formula & symmetry & case & theory & calculated lowest direct bandgap [eV] & observed \\
\hline
monoclinic HfO2 & P21/c & at 3 GPa & HSE06@PBE & 6.045 & HfO2 (monoclinic, P21/c) at ambient pressure: smallest direct gap = 5.61 eV (powder, 300 K, diffuse reflectance) \\
8H-silicon carbide & - & -3% uniaxial strain along [0001] & r²SCAN+D3(BJ) & 3.261 & unstrained SiC (3C, F-43m): smallest direct gap = 6.0 eV (298 K) \\
Pb2ZrSnO6 & P4mm & +1% biaxial strain in the (110) plane, other dimensions held & DFT (PBEsol) & 2.583 & - \\
GeBi$_{3}$SbTe$_{7}$ & P3m1, trigonal & - & DFT-LDA & 0.186 & - \\